Calculated properties

Formula	Symmetry	System	Functional	Remark	Result	experiment
trigonal Te (0001) surface	P3_121	6.0 Å slab	HSE03	-	electron affinity 4.8 eV	Te (P3121): electron affinity 4.6 eV
V6CoNi	Pm-3	-	DFT (PBEsol)	-	lattice constant a 4.596 Å; density 7.238 g/cm³; mean distance to the nearest neighbour 2.358 Å; mean distance from Co to its 12 nearest neighbours 2.567 Å	-
ordered Si0.875Ge0.125	Cm	neutral Vac_Ge, in the germanium-rich limit, using a cell of 32 atoms	DFT (r2SCAN)	doubtful: the cell, or its vacuum, may be too small for this result	formation energy 3.0 eV	-
W2MoSi6	Fmmm	neutral Vac_Si (next to 3 Mo, 5 Si and 2 W), 27-atom host supercell	r²SCAN+SOC	-	density of states within about 0.4 eV of the Fermi level 0.330 states/eV per atom	-
orthorhombic TiNiSi	Pnma	-	DFT (PBEsol)	-	lattice constant a 6.091 Å; lattice constant b 3.627 Å; lattice constant c 6.951 Å; density 5.825 g/cm³; mean distance to the nearest neighbour 2.375 Å; shortest distance between two atoms 2.283 Å	a = 6.139 Å (powder, Guinier X-ray diffraction, on the paper's own axes)
MnBr2	-	sheet	DFT (PBE)	-	calculated widest gap near the Fermi level 1.592 eV; calculated gap between filled and empty levels 1.592 eV	-
ordered Sn0.25Si0.75O2	P2/m	N_O (site 4 of 4), 12.5% N doping	DFT (PBE)	-	net spin moment of the cell 1 μB; largest spin moment on one atom 0.558 μB	-
Re2Al	I4/mmm	neutral Vac_Re, 27-atom host supercell	DFT (PBE)	-	density of states within about 0.4 eV of the Fermi level 0.476 states/eV per atom	-
NbMo3S8	Imm2	-	DFT (LDA)	doubtful	density of states within about 0.4 eV of the Fermi level 0.242 states/eV per atom	-
ordered CdS0.5Se0.5	R-3m	neutral Vac_S, 28-atom cell, μ_i = μ_i(pure element)	DFT (PBEsol)	-	formation energy 1.9 eV	-
ordered Mg0.5Zn0.5F2	Cmmm	neutral Mg_Zn, 24-atom cell, μ_i = μ_i(pure element)	PET-OMat-S (machine-learned potential)	-	formation energy -3.7 eV	-
TiPdSi2 (010) surface	Pmn2_1	5.7 Å slab	PBE+rVV10L	doubtful: it includes the strain energy of another functional's geometry	surface energy 1.0 J/m²	-
MoPt2-type VNi2 (100) surface	-	6.2 Å slab	MACE-MPA-0 (machine-learned potential)	-	surface energy 2.6 J/m²	-
HfTa2C3	Cmcm	(001) surface, 4.5 Å film	rev-vdW-DF2	-	work function 3.4 eV	-
ZrPtS2Se2	P3m1	As_S (next to 3 Zr), 1 out of 8	DFT (LDA)	doubtful: it includes the strain energy of another functional's geometry	substitution energy 2.1 eV	-
bcc Fe	Im-3m	(110) surface, 9.9 Å film	DFT (PBEsol)	-	surface energy 2.9 J/m²	Fe (δ, Im-3m): mean surface energy 2.08 J/m² (solid at melting point)
TiSiC2 (11-20) surface	P6_3mc	4.8 Å slab	PW91	doubtful: it includes the strain energy of another functional's geometry	surface energy 2.2 J/m²	-
NbSiC2	P3m1	Ta_Nb (site 2 of 2), 1 out of 8	DFT (PBEsol)	doubtful: it includes the strain energy of another functional's geometry	substitution energy -0.2 eV	-
ordered W0.5Mo0.5Ge0.75Si1.25	Pm	-	DFT (PBE)	-	density of states within about 0.4 eV of the Fermi level 0.169 states/eV per atom	-
YAl3F12	Im-3m	-	DFT (PBE)	-	mean electron effective mass 0.57 electron masses	-
CuPt-ordered Ga0.5Al0.5As (11-20) surface	-	12.2 Å slab	DFT (r2SCAN)	-	ionization potential 5.4 eV	-
In3P2As	Imm2	-	CHGNet 0.3.0 (machine-learned potential)	-	volume 27 Å³ per atom	-
In4Sb3As	P-43m	-	PET-OMAD-S (machine-learned potential)	-	highest zone-centre vibration of the computed cell 193.0 cm⁻¹	-
Ba6Sr6Pb4S3O	Fmm2	-	DFT (PBE)	-	formation energy -1.1 eV per atom	-